Simulation summary

We ran DFT-PBEsol on Ru₂MnSb (No. 225) and found that its compression modulus is 227 GPa.
As measured, PbSe (rock salt, Fm-3m) has a bulk modulus of 47.9 GPa (298 K, high-pressure neutron powder diffraction). When PbSe (No. 139) is calculated with rev-vdW-DF2, the compression modulus is 50 GPa.